Computed values

At the DFT-PBEsol level, beta-trisilicon tetranitride (P6$_3$/m) (P = 3 GPa) shows a lowest q = 0 optical phonon frequency ν$_{opt}$ (minus sign if imaginary) of 171.6 1/cm and a one-third of the trace of the high-frequency dielectric tensor of 4.290. Experimentally, Si3N4 (P63/m) at ambient pressure has an electronic permittivity of 4.
At the DFT-r2SCAN level, tin(IV) oxide (I4$_1$/amd) (constrained to the TiO$_2$ lattice) shows a lowest q = 0 optical phonon frequency ν$_{opt}$ (minus sign if imaginary) of 127.7 1/cm, a one-third of the trace of the high-frequency dielectric tensor of 3.384, an isotropically averaged refractive index n(λ → ∞) of 1.839 and a birefringence n$_∥$ − n$_⊥$ relative to the optic axis of 0.030. Measurements on unstrained SnO2 (cassiterite (tetragonal), P42/mnm) find a size of the birefringence of 0.096. Measurements on unstrained SnO2 (cassiterite, P42/mnm) find a refractive index of 2.04 (single crystal, at 589 nm, mean of the principal indices). Measurements on unstrained SnO2 (rutile, P42/mnm) find an electronic permittivity of 3.92 (low temperature).
According to DFT-PBEsol, potassium bromoplatinite (P4/mmm) (+2.4% biaxial strain parallel to (001)) has a lowest q = 0 optical phonon frequency ν$_{opt}$ (minus sign if imaginary) of 45.80 1/cm.
At the MACE-MPA-0 (machine-learned potential) level, double perovskite barium magnesium tungstate (-4.5% axial strain along [001] at fixed cross-section) shows a lowest q = 0 optical phonon frequency ν$_{opt}$ (minus sign if imaginary) of 112.1 1/cm.
At the DFT-PBEsol level, an isolated sheet of plumbous chloride shows a lowest q = 0 optical phonon frequency ν$_{opt}$ (minus sign if imaginary) of 83.12 1/cm.
According to SevenNet-l3i5 (machine-learned potential), lutetium orthotantalate (P$\bar{4}$m2) has a lowest q = 0 optical phonon frequency ν$_{opt}$ (minus sign if imaginary) of -158.4 1/cm.
According to PBE+D4, an isolated sheet of indium(II) sulfide has a lowest q = 0 optical phonon frequency ν$_{opt}$ (minus sign if imaginary) of 43.78 1/cm.
At the PET-MAD-S 1.6 (machine-learned potential) level, Zn$_3$Pb$_2$SeTe$_4$ (Imm2) shows a lowest q = 0 optical phonon frequency ν$_{opt}$ (minus sign if imaginary) of -31.93 1/cm.
According to DFT-PBEsol, diamond cubic elemental tin (-1.5% biaxial strain parallel to (001)) has a lowest q = 0 optical phonon frequency ν$_{opt}$ (minus sign if imaginary) of 185.2 1/cm.
According to r2SCAN+D4, magnesium selenide (P6$_3$mc) has a lowest q = 0 optical phonon frequency ν$_{opt}$ (minus sign if imaginary) of 20.26 1/cm, a one-third of the trace of the high-frequency dielectric tensor of 4.243, an isotropically averaged refractive index n(λ → ∞) of 2.060 and a birefringence n$_∥$ − n$_⊥$ relative to the optic axis of 0.004. In the lab, MgSe (rock salt, Fm-3m) shows a refractive index of 2.44 (at 589 nm). In the lab, MgSe (rock-salt, Fm-3m) shows an electronic permittivity of 5.95.
At the EAM (force field) level, TaMoCo3Ni3 (Pm) shows a lowest q = 0 optical phonon frequency ν$_{opt}$ (minus sign if imaginary) of 64.16 1/cm.
At the MACE-MPA-0 (machine-learned potential) level, BiCa$_4$SbO (I4mm) shows a lowest q = 0 optical phonon frequency ν$_{opt}$ (minus sign if imaginary) of 65.87 1/cm.
According to PBE+D3(BJ)-ATM, aluminium nitride (F$\bar{4}$3m) (+1% biaxial strain parallel to (111)) has a lowest q = 0 optical phonon frequency ν$_{opt}$ (minus sign if imaginary) of 634.1 1/cm.
At the DFT-PBE level, NiAs-type PtSb shows a lowest q = 0 optical phonon frequency ν$_{opt}$ (minus sign if imaginary) of 51.72 1/cm.
At the DFT-PBEsol level, Si$_2$C$_3$ (I$\bar{4}$m2) (+2.4% strain applied along the [001] axis) shows a lowest q = 0 optical phonon frequency ν$_{opt}$ (minus sign if imaginary) of 219.3 1/cm.
According to SevenNet-l3i5 (machine-learned potential), NiPt$_2$Co (Pmmm) has a lowest q = 0 optical phonon frequency ν$_{opt}$ (minus sign if imaginary) of 80.09 1/cm.